With r2SCAN+U, we obtain for NiFe3O6 (space group P2_1) a computed band gap of 0.49 eV.
Calculations on MgAl6P6Te (space group Cmc21) with DFT (r2SCAN) yield a computed band gap of 2.22 eV.
With r2SCAN+rVV10, we obtain for ordered Sn0.5Ge0.5S (space group P6_3mc) a computed band gap of 0.57 eV.
With r2SCAN+rVV10, we obtain for RbYbSe2 (space group R-3m) a computed band gap of 0.00 eV.
With r2SCAN+rVV10, we obtain for caesium auride (space group Pm-3m) a computed band gap of 1.19 eV. When it is measured, the optical gap is 2.6 eV (CsCl type, 298 K).
Calculations on K2PdC2 (space group P-3m1) with hybrid DFT (HSE06) yield a computed band gap of 2.27 eV. In experiments on it, the optical gap is 2.55 eV (at the absorption edge's inflection point, at an unstated temperature, by diffuse reflectance, on a powder).
With hybrid DFT (HSE06), we obtain for SrCm2HfO6 (space group P2_1) a computed band gap of 5.02 eV.
With hybrid DFT (HSE06), we obtain for NbSbO4 (space group Cc) a computed band gap of 3.66 eV. Experiment gives NbSbO4 (Pna21) a band gap of 3.1 eV (powder).
Calculations on Ca2ScAlO5 (space group Ima2) with DFT-PBE yield a computed band gap of 3.50 eV.
Calculations on CaBeSiO4 (space group I-4) with hybrid DFT (HSE06) yield a computed band gap of 7.37 eV.
Calculations on NiBeAl (space group Pnma) with DFT (r2SCAN) yield a computed band gap of 0.00 eV.
With DFT-PBE, we obtain for Li2MgIr (space group F-43m) a computed band gap of 0.00 eV.
Calculations on ZrCrGe (space group P4/nmm) with DFT (r2SCAN) yield a computed band gap of 0.00 eV.
With hybrid DFT (HSE06), we obtain for LiTl2IrF6 (space group P-3m1) a computed band gap of 3.94 eV.
Calculations on Ba2HgWO6 (space group R-3) with HSEsol yield a computed band gap of 3.66 eV.
Calculations on Li5CuSe3 (space group Imm2) with DD-RSH-CAM with spin-orbit coupling yield a computed band gap of 4.02 eV.